Calculated properties

compound  space group  case  theory  remark  average volume per atom [Å³/atom]  experimental value
Ag2ZnSiSTe3  Cm  -  r2SCAN+SOC  -  27.4  -
AuSn  Pnma  -  vdW-DF-C09  doubtful: it relaxed to a cell whose proportions differ from the given one's by over 8%  21.7  AuSn (P63/mmc): volume 22.35 Å³/atom (diffraction)
Cs2HfBr5I  I4mm  [110] axis strained uniaxially by -2%  DFT-PBEsol  -  36.2  -
LaNiAl4Ge2  R-3m  -  MACE-MPA-0 (machine-learned potential)  -  19.8  -
HfZr2Ti6CN2  Cm  -  r2SCAN+D3(BJ)-ATM+SOC  -  15.1  -
Li2RaGeSe4  I-42m  (001) biaxial strain, ε = -0.8%  DFT-HSE06  -  26.6  -
Cu2MnSnTeSe3  Cm  -  DFT-PBEsol  -  24.1  -
CaMg3H4As4  P2  -  vdW-DF-cx  -  18.6  -
La3FeBi  R3m  -  AM05  -  28.3  -
FeNi5  P-62m  -  DFT-PBEsol  -  10.5  -
CoPt3  C2/m  (001) biaxial strain, ε = +1.2%  MEAM (force field)  -  14.5  unstrained CoPt3 (Pm-3m): volume 14.06 Å³/atom (diffraction)
CrCu3Te4  P-43m  -  DFT-HSE06  -  26.8  -
Hg2MgSSe2  P3m1  -  DFT-r2SCAN  -  27.2  -
In2H2IBr3  P3m1  -  optB88-vdW  -  23.2  -
Ru5Ni  P-6m2  +3.6% uniaxial strain along [1-100]  DFT-HSE06  -  13.1  -
TaVN2  P-6  -  DFT-PBEsol  -  10.3  -